- Fe6Co (C2/m): PET-OMat-S (machine-learned potential) formation energy -0.01 eV/atom
- CuPt-type InGaP₂, +1.5% biaxial strain in the (0001) plane, other dimensions held: mBJ electron effective mass 0.13 m_e [observed: InGaP2 (partially ordered, R3m): electron mass = 0.08 m_e (film, from linear shift of interface free-electron to acceptor line in GaAs/InGaP2 heterostructure, magneto-photoluminescence)]
- Cd₃P₂ (cadmium phosphide) (Pn-3m, cubic): optB86b-vdW (remark: doubtful: it includes the strain energy of another functional's geometry) formation energy 0.18 eV/atom [observed: Cd3P2 (P42/nmc): formation enthalpy = -27.4 kcal/mol (298 K)]
- wurtzite ZnTe (P63mc): revPBE calculated smallest direct gap 1.477 eV [observed: ZnTe (P63mc): band gap = 2.3 eV (nanostructure, micro-photoluminescence of single nanowires at room temperature)]
- cubic STO, -3% uniaxial strain along [001]: optB88-vdW volume 11.9 Å³/atom [observed: unstrained SrTiO3 (Pm-3m): volume = 11.91 Å³/atom (diffraction)]
- Nb2CN (P4/mmm), +4.5% shear strain between [001] and [110]: r2SCAN mean distance to the nearest neighbour 2.222 Å, shortest distance from N to its first shell of neighbours 2.222 Å, longest distance from N to its first shell of neighbours 2.224 Å
- cerussite (lead carbonate) (Pnma, orthorhombic): HSE06@PBE calculated smallest direct gap 4.852 eV [observed: band gap = 4.4 eV]
- Bi₂ScAlO₆ (P4/mmm, tetragonal): PBEsol formation energy -2.09 eV/atom
- Ca3ZnO4 (Imm2): MACE-MPA-0 (machine-learned potential) volume 15.7 Å³/atom
- SbFeNi₂O₆ (R3, rhombohedral), +2% biaxial strain in the (0001) plane, other dimensions held: PET-OMat-S (machine-learned potential) energy relative to the unstrained cell 10.96 meV/atom, mean in-plane stress, positive in tension 7.717 GPa
- ScAlO3 (R3m), -2% uniaxial strain along [11-20]: rigid-ion Morse (force field) volume 10.2 Å³/atom [observed: unstrained ScAlO3 (Pnma): volume = 9.30 Å³/atom (293 K, diffraction)]
- E-phase TiNiSi, +1% biaxial strain in the (001) plane: LDA density of states within about 0.4 eV of the Fermi level 0.522 states/eV per atom, energy relative to the unstrained cell 2.844 meV/atom, mean in-plane stress, positive in tension 3.504 GPa
- TaMo₃Se₅Te₃ (Pm, monoclinic): PBE+D3(BJ) formation energy -0.53 eV/atom
- MoReSe4 (P-6m2): revPBE calculated band gap 0.00 eV
- 1T-platinum diselenide (P-3m1, trigonal), -4.5% biaxial strain in the (0001) plane, other dimensions held: PBE+D3(BJ) calculated band gap 0.00 eV [observed: PtSe2 (1T, P-3m1): band gap = 0.62 eV (film, bilayer, scanning tunneling spectroscopy)]
- Sb4S3Te3 (C2/m): PBE+D3(BJ) lowest optical phonon at the zone centre (negative if imaginary) -32.28 cm⁻¹
- Al₂PAs (R3m, rhombohedral), +2.4% shear strain between [0001] and [1-100]: HSE06@PBE calculated smallest direct gap 2.857 eV
- NaMg₄VO₇ (P6₃mc, hexagonal): PBE+U lattice constant a 6.163 Å, lattice constant c 9.627 Å
- Nb4AsP3 (C2), -3% uniaxial strain along [010], other dimensions held: PBE calculated band gap 0.00 eV
- KScHf₂O₆ (Amm2, orthorhombic): r2SCAN (remark: doubtful) electron effective mass 2.10 m_e
- W₂Re (Fmmm, orthorhombic), +2% biaxial strain in the (001) plane, other dimensions held: PBEsol density of states within about 0.2 eV of the Fermi level 0.798 states/eV per atom, mean Fermi velocity 6.342 10⁵ m/s, energy relative to the unstrained cell 28.26 meV/atom, mean in-plane stress, positive in tension 14.10 GPa
- In4AlAs5 (Cm), +1.5% uniaxial strain along [010]: PBEsol longest distance from In to its first shell of neighbours 2.646 Å, mean transverse strain -0.426 %
- In3Ga2AlSb6 (C222): PET-OMAD-S (machine-learned potential) bulk modulus 43 GPa
- rock-salt thallium(I) bromide, on the lattice of TlCl: AM05 bulk modulus 36 GPa [observed: unstrained TlBr (CsCl type, Pm-3m): bulk modulus = 21.3 GPa (300 K, isothermal, converted from adiabatic value)]